When wurtzite AlAs [P6₃mc, No. 186] (constrained to the GaAs lattice) is calculated with PET-OMat-S (machine-learned potential), the elastic constant C44 is 34.88 GPa, the Poisson's ratio (Hill average) is 0.241, the longitudinal speed of sound in a polycrystal is 5.813 km/s, the transverse speed of sound in a polycrystal is 3.397 km/s and the elastic Debye temperature is 389.8 K. In the lab, unstrained AlAs (F-43m) shows a Poisson's ratio of 0.27 and a longitudinal speed of sound of 5.7 km/s (approximate, derived from GaAs/AlAs superlattice line frequencies with elastic model, along growth axis, Raman folded acoustic phonons). In the lab, unstrained AlAs (cubic, F-43m) shows a Debye temperature of 417 K (300 K).
We ran DFT (PBE) on Cd₃Sc₂SiO₈ [Cm, No. 8] (remark: doubtful) and found that its hole mass (harmonic mean over directions) is 2.383 m_e.
When Na₂SrGeS₄ [I4̄2m, No. 121] (-3% uniaxial strain parallel to [001]) is calculated with MACE-MPA-0 (machine-learned potential), the energy relative to the unstrained cell is 3.608 meV/atom and the uniaxial stress, positive in tension is -1.612 GPa.
When LiYF₂I₂ [R3m, No. 160] is calculated with SevenNet-l3i5+D3(BJ) (machine-learned potential) (remark: without LO-TO splitting), the top optical phonon is 523 cm⁻¹.
We ran r2SCANh on Li₂VO₃ [Cc, No. 9] (spins antiparallel between neighbouring (100) planes) and found that its net moment is 0.00 μB per atom.
When ZrCu₂Hg [Fm3̄m, No. 225] is calculated with MS2, the density of states within about 0.2 eV of the Fermi level is 0.322 states/eV per atom and the mean Fermi velocity is 5.815 10⁵ m/s.
When α-LiAlO₂ [R3̄m, No. 166] (-2.4% biaxial strain parallel to (0001)) is calculated with DFT (PBEsol), the lowest optical phonon at the zone centre (negative if imaginary) is 280.3 cm⁻¹, the mean electronic relative permittivity is 3.080 and the long-wavelength refractive index (mean over directions) is 1.755. Experimentally, unstrained LiAlO2 (phase not stated) has a refractive index of 1.606 (at 589 nm, along c).
We ran r2SCAN+rVV10 on YbMn₂Sb₂ [P3̄m1, No. 164] (-1% biaxial strain parallel to (0001)) and found that its volume is 25.3 Å³ per atom. Experiment gives unstrained YbMn2Sb2 (P-3m1) a volume of 26.35 Å³/atom (diffraction).